{"compound": "ordered CsPbCl0.5Br2.5", "space_group": "Fmm2", "system": "(010)-plane biaxial strain: -1.6%", "method": "DFT-PBEsol", "longest Br–neighbour distance in the first coordination sphere [Å]": 2.999, "ε⊥ (normal to the (010) plane) [%]": 0.779}
{"compound": "RhPt intermetallic", "space_group": "P4/mmm", "system": "(110)-plane biaxial strain: -1.6%", "method": "PW91", "density of states N(E) averaged over approximately EF ± 0.2 eV [states/eV per atom]": 1.672}
{"compound": "PtNiSi (platinum nickel silicide)", "space_group": "F-43m", "method": "DFT-r2SCAN", "density of states at the Fermi level [states/eV per atom]": 0.562, "mean Fermi speed [10⁵ m/s]": 7.202}
{"compound": "Al3Ga4As7 (aluminum gallium arsenide)", "space_group": "R3m", "method": "SCAN", "effective mass of electrons [mₑ]": 0.06}
{"compound": "CdHgZn2Te4", "space_group": "I-4", "method": "DFT-PBEsol", "calculated smallest direct gap [eV]": 0.488}
{"compound": "Ta2FeNiS2 (tantalum iron nickel sulfide)", "space_group": "Pm", "method": "DFT-PBE", "remark": "doubtful: the gap is so narrow that the bands may be crossed or inverted", "calculated bandgap [eV]": 0.07}
{"compound": "B1 titanium carbide", "measured": "volume = 10.13 Å³/atom (diffraction)", "method": "GFN1-xTB (tight binding)", "V/N [Å3/atom]": 9.8}
{"compound": "carbon", "system": "2D form, in-plane uniaxial ε = +1.5%, ⊥ shortest lattice translation", "method": "DFT (LDA)", "electron affinity (EA) [eV]": 4.52}
{"compound": "CrTaC2 (chromium tantalum carbide)", "space_group": "P4/mmm", "method": "DFT-PBE", "bulk modulus B0 [GPa]": 271}
{"compound": "NaTl-type LiGa", "method": "DFT (LDA)", "remark": "without LO-TO splitting", "highest phonon wavenumber at q = 0 (without LO–TO splitting) [cm⁻¹]": 394}
{"compound": "AlPSe4", "space_group": "I222", "system": "lattice fixed to that of AlPS4", "method": "r2SCAN+D3(BJ)", "average distance from each atom to its closest neighbor [Å]": 2.231, "mean Se-site bond distance (CN = 2) [Å]": 2.282}
{"compound": "Ga3AlSb4", "space_group": "Amm2", "method": "DFT-PBEsol", "remark": "doubtful: it includes the strain energy of another functional's geometry", "total-energy difference E − E(ordered Pmm2) [meV/atom]": 0.027}
{"compound": "TiSiC2", "space_group": "P3m1", "system": "P3m1 ordering, 12% unlike pairs", "method": "rev-vdW-DF2", "remark": "doubtful: it includes the strain energy of another functional's geometry", "heat of formation [eV/atom]": -0.20}
{"compound": "MgZn3S4", "space_group": "P3m1", "system": "-1.5% biaxial strain in the (0001) plane", "method": "r2SCAN+D3(BJ)", "strain-induced change in total energy [meV/atom]": 4.253, "half-trace of the in-plane stress tensor (compression negative) [GPa]": -2.308}
{"compound": "ordered W0.75Mo0.25O3", "space_group": "I4mm", "system": "(100)-plane biaxial strain: +0.75%", "method": "DFT-PBEsol", "lattice constant c [Å]": 7.936, "density ρ [g/cm3]": 6.166, "average distance from each atom to its closest neighbor [Å]": 1.828, "shortest center-to-vertex distance in the Mo coordination polyhedron [Å]": 1.732, "longest Mo–neighbour distance in the first coordination sphere [Å]": 1.910, "ε⊥ (normal to the (100) plane) [%]": -0.114}
{"compound": "Ruddlesden-Popper Sr2SnO4", "space_group": "I4/mmm", "system": "+1.5% biaxial strain in the (001) plane", "method": "PET-MAD-S 1.6 (machine-learned potential)", "strain-induced change in total energy [meV/atom]": 4.395, "half-trace of the in-plane stress tensor (compression negative) [GPa]": 3.049}